- intermetallic TmAu2 (I4/mmm): LAK formation energy -0.9 eV per atom
- beta-NaFeO2-type InLiS2, on the r2SCAN structure: r²SCANh calculated band gap 3.4 eV [experiment: band gap = 3.57 eV (orthorhombic, direct)]
- iridarsenite (As2Ir), on the r2SCAN structure: PBE0 calculated band gap 1.9 eV [experiment: optical gap = 1.0 eV (298 K, approximate)]
- B3Ca4LaO10 (Cm): DFT (PBEsol) lattice constant a 8.109 Å, lattice constant b 15.974 Å, lattice constant c 3.610 Å, cell angle β 101.38 degrees [experiment: a = 8.166, b = 16.076, c = 3.631 Å (295 K, powder XRD, on the paper's own axes)]
- stannite-type CdCu2Se4Sn: DFT (PBEsol) volume 24 Å³ per atom [experiment: volume = 24.26 Å³/atom (diffraction)]
- C15 Laves phase CeIr2: rVV10 lattice constant a 7.712 Å [experiment: a = 7.571 Å (C15 Cu2Mg type)]
- layered LiVO2 (R-3m): r²SCAN0 spin moment of V 1.52 μB
- bismuth manganese oxide BiMn2O5 (Pbam): DFT (r2SCAN) bulk modulus 149 GPa [experiment: bulk modulus = 138 GPa (synchrotron powder XRD in diamond anvil cell)]